## Cd2SnO3 (P-3m1)
DFT-PBEsol results
near-Fermi-level density of states (DOS, window half-width ≈ 0.2 eV): 0.137 states/eV per atom

## YAgCuSn (F-43m)
DFT-PBEsol results
remark: without LO-TO splitting
highest phonon wavenumber at q = 0 (without LO–TO splitting): 169 cm^-1

## TaRu3 (Pmm2)
MACE-MPA-0 (machine-learned potential) results
volume: 14.9 Å^3/atom

## MnGa$_2$Al$_6$ (P$\bar{6}$2m), +2% uniaxial strain along [0001], other dimensions held
r²SCAN+rVV10 results
remark: doubtful
near-Fermi-level density of states (DOS, window half-width ≈ 0.2 eV): 0.330 states/eV per atom

## Gd3Ga5O12 (Ia-3d)
DFT-r2SCAN results
calculated bandgap: 3.92 eV
observed: band gap = 5.7 eV (garnet, 298 K)

## Sr$_3$Zn (P4/mmm), +1% biaxial strain in the (001) plane
vdW-DF2 results
volume: 43.3 Å^3/atom

## MgGa$_2$SnO$_6$ (P$\bar{3}$m1)
GW (G0W0@HSE06) results
calculated direct band gap: 3.242 eV
median energy of optical transitions: 12.56 eV

## Ba$_3$Au$_2$Hg$_2$Sb$_4$ (P$\bar{3}$m1)
DFT-r2SCAN results
ρ$_{calc}$: 8.009 g/cm^3
avg. NN distance r$_{NN}$: 3.019 Å
lattice parameter along the a axis: 4.817 Å
c-axis lattice parameter: 17.48 Å
mean radius of the first coordination shell around the barium site: 3.772 Å

## NaClF (I4/mmm), -0.8% biaxial strain in the (110) plane
DFT-r2SCAN results
volume: 16.8 Å^3/atom

## Nb$_3$MoCu$_2$Al$_6$ (P3m1), +3% shear strain between [11-20] and [0001]
DFT-r2SCAN results
avg. NN distance r$_{NN}$: 2.576 Å
smallest first-neighbour distance of molybdenum: 2.816 Å
maximum first-shell bond length around molybdenum: 3.176 Å

## Zn6SSe2Te3 (Pm), -3% biaxial strain in the (001) plane
PET-OMat-S (machine-learned potential) results
volume: 24.7 Å^3/atom

## CdGeP$_2$ chalcopyrite
DFT (LDA) results
calculated direct band gap: 0.818 eV
observed: band gap = 1.8 eV (chalcopyrite, 298 K)

## rutile-type ZrO2 (P42/mnm)
DFT-PBEsol results
calculated direct band gap: 3.587 eV
observed: ZrO2 (monoclinic, P21/c): smallest direct gap = 5.3 eV (electron energy loss spectroscopy)

## SnSe (I4/m)
DFT-HSE06 results
calculated direct band gap: 1.792 eV
observed: SnSe (orthorhombic (GeS-type, Pnma)): smallest direct gap = 1.07 eV (single crystal, 20 K, photoreflectance)

## MgCePt$_2$P$_2$ (P$\bar{3}$m1)
PET-OMat-S (machine-learned potential) results
bulk modulus: 104 GPa

## C2H5N11O2 (P-1), at 4.5 GPa
MS1 results
calculated direct band gap: 2.035 eV

## Cd$_2$HgC$_3$N$_6$ (C2/m)
DD-r²SCANH results
calculated bandgap: 2.96 eV

## ordered Na$_{0.25}$Li$_{0.75}$TaO$_3$ (Im$\bar{3}$)
SevenNet-l3i5 (machine-learned potential) results
remark: without LO-TO splitting
highest phonon wavenumber at q = 0 (without LO–TO splitting): 872 cm^-1

## V$_2$Fe$_3$Al (P4/mmm)
PET-OMat-S (machine-learned potential) results
minimum optical phonon frequency ω$_{min}$ at the Γ point (imaginary modes negative): 136.5 cm^-1

## Mo4W5 (C2/m), -1% biaxial strain in the (001) plane
TM results
near-Fermi-level density of states (DOS, window half-width ≈ 0.2 eV): 0.502 states/eV per atom

## B5H9 (I4mm)
DD-RSH-CAM results
strong optical absorption onset E$_{onset}$ at 10 μm⁻¹: 9.156 eV
reflectivity at 589 nm: 5.281 %
refractive index at 589 nm: 1.597
extinction coefficient at 589 nm: 0.000
refractive index at 193 nm: 1.750
extinction coefficient at 193 nm: 0.000

## MoReTe$_4$ (P$\bar{6}$m2), at 2 GPa
r²SCAN+rVV10 results
ΔV/V$_0$: -4.960 %

## CaYPd4Si2P2 (P4mm), +3% uniaxial strain along [110]
PET-OMat-S (machine-learned potential) results
energy relative to the unstrained structure: 3.344 meV per atom
uniaxial normal stress (compression negative): 1.979 GPa

## HfPd$_2$In (P4/mmm), -0.75% uniaxial strain along [100]
PET-OMat-S (machine-learned potential) results
energy relative to the unstrained structure: 0.168 meV per atom
uniaxial normal stress (compression negative): -0.425 GPa

## ordered CsSrP$_{0.5}$As$_{0.5}$ (P4mm), -0.75% biaxial strain in the (001) plane
PET-OMAD-S (machine-learned potential) results
energy relative to the unstrained structure: 0.454 meV per atom
mean in-plane stress σ$_∥$ (positive = tensile): -0.253 GPa

## T′-La$_2$CuO$_4$
DFT-r2SCAN results
reflectivity at 589 nm: 7.606 %
refractive index at 589 nm: 1.715
extinction coefficient at 589 nm: 0.231
refractive index at 193 nm: 2.389
extinction coefficient at 193 nm: 0.999

## Mo2WPt6Cu3 (Cmmm)
DFT-r2SCAN results
lattice parameter along the a axis: 3.915 Å
lattice constant b: 11.72 Å
c-axis lattice parameter: 7.482 Å
ρ$_{calc}$: 16.80 g/cm^3
avg. NN distance r$_{NN}$: 2.686 Å
smallest first-neighbour distance of tungsten: 2.738 Å

## MgSn$_2$O$_3$ (C2/m)
HSE06+D3 results
conduction-band effective mass: 0.63 m0

## ordered GaSe$_{0.75}$S$_{0.25}$ (P3m1)
rev-vdW-DF2 results
heat of formation: -0.60 eV per atom

## Sc4PdCu2Ga (R-3m)
DFT-PBEsol results
volume: 17.2 Å^3/atom

## Ti$_2$Nb$_2$RuAl$_7$ (Imm2)
PET-OMat-S (machine-learned potential) results
minimum optical phonon frequency ω$_{min}$ at the Γ point (imaginary modes negative): 90.10 cm^-1

## MgPdGa (P2$_1$/c)
DFT-PBEsol results
heat of formation: -0.52 eV per atom